First-principles data

Formula; Symmetry; System; Functional; Remark; Result; experimental value
monoclinic In3P2As; Cc, monoclinic; -; GFN1-xTB (tight binding); -; "arithmetic mean of the Voigt and Reuss shear moduli 21.10 GPa; polycrystalline Young's modulus (Hill) 56.90 GPa"; -
monoclinic Hf2ZrNbO8; P2, monoclinic; -; GGA-PBE; -; atomic volume 14.1 Å3/atom; -
Li2PdP2O7; Imma; +2.25% uniaxial strain along [100], other dimensions held; GGA-PBE; doubtful; hole effective mass m_h* harmonically averaged over directions 1.490 m_e; -
c-BAs; -; -; r²SCAN; -; calculated energy band gap 1.38 eV; band gap = 1.8 eV (approximate value)
trigonal ZrTiVN3; P3m1, trigonal; -; GGA-PBEsol; -; electronic DOS in a window of about ±0.2 eV centered on the Fermi energy 0.494 states/eV per atom; -
tetragonal Na2Si2O5; P4/mmm, tetragonal; +1% (100) biaxial strain, out-of-plane dimension fixed; LDA; -; "E(ε) − E(0) 1.464 meV/atom; average in-plane stress (tensile positive) 2.477 GPa"; -
spinel ZnIn2O4; Fd-3m, cubic; ε_[110] = -2%, uniaxial; LDA; -; calculated energy band gap 1.16 eV; -
TaWTe4; -; isolated sheet; r2SCAN+rVV10; -; work function 5.04 eV; -
TiCo; Pm-3m; at 8 GPa; WC; doubtful; magnetic moment 0.29 Bohr magnetons per atom; -
MnRu2Al; I4/mmm; -; LDA; -; calculated energy band gap 0.00 eV; -
trigonal TiMo2N3; P-3m1, trigonal; -; GGA-PBE; -; "single-crystal elastic constant C33 730.9 GPa; single-crystal elastic constant C44 252.8 GPa"; -
orthorhombic InAlPSb; Pmm2, orthorhombic; at p = 1 GPa; GGA-PBE; -; "electronic DOS in a window of about ±0.2 eV centered on the Fermi energy 0.363 states/eV per atom; avg. Fermi velocity v_F 9.455 10⁵ m/s"; -
hcp Co; P6_3/mmc, hexagonal; -0.8% (0001) biaxial strain; PET-OMat-S (machine-learned potential); without LO-TO splitting; highest Γ-point phonon frequency 265 cm^-1; -
MgO2; Pa-3; -0.5% biaxial strain in the (110) plane; GGA-PBE; -; "E(ε) − E(0) 0.400 meV/atom; average in-plane stress (tensile positive) -1.304 GPa"; -
V4AlC3 MAX phase; -; -; WC; -; electronic DOS in a window of about ±0.4 eV centered on the Fermi energy 0.410 states/eV per atom; -
monoclinic Sr2AlTaS6; C2/m, monoclinic; -; MACE-MPA-0 (machine-learned potential); -; atomic volume 21.9 Å3/atom; -
Ce2ZrO6; I4/mmm; -; GGA-PBE; without LO-TO splitting; highest Γ-point phonon frequency 595 cm^-1; -
MoSe2; -; isolated sheet; GGA-PBEsol; -; average in-plane Young's modulus of the sheet 114.2 N/m; -
rhombohedral GeZnSn2O6; R3, rhombohedral; -; GGA-PBEsol; -; "D_calc 5.288 g cm⁻³; ⟨d_NN⟩ 1.984 Å; unit cell dimension a 5.369 Å; lattice constant c 17.79 Å; mean bond length between the Ge site and its 6 nearest neighbours 2.624 Å"; -
trigonal SnGe2Se3; P-3m1, trigonal; +3% (0001) biaxial strain; GGA-PBEsol; -; atomic volume 23.8 Å3/atom; -
trigonal BaSi2; P-3m1; -4.5% biaxial strain in the (0001) plane; GGA-PBE; -; calculated energy band gap 0.00 eV; unstrained BaSi2 (Pnma): band gap = 1.24 eV (diffuse reflectance)
orthorhombic Sr2NiBi2O6; Cmce, orthorhombic; -; PBE+U; -; atomic volume 16.9 Å3/atom; -
In2CuSn; P3m1; -; PET-OMat-S (machine-learned potential); doubtful: it relaxed to a cell whose proportions differ from the given one's by over 8%; E_form 0.09 eV/atom; -
tetragonal ordered Cd0.5Hg2.5Sb2; P-42m, tetragonal; -; BLYP; doubtful; electronic DOS in a window of about ±0.2 eV centered on the Fermi energy 0.361 states/eV per atom; -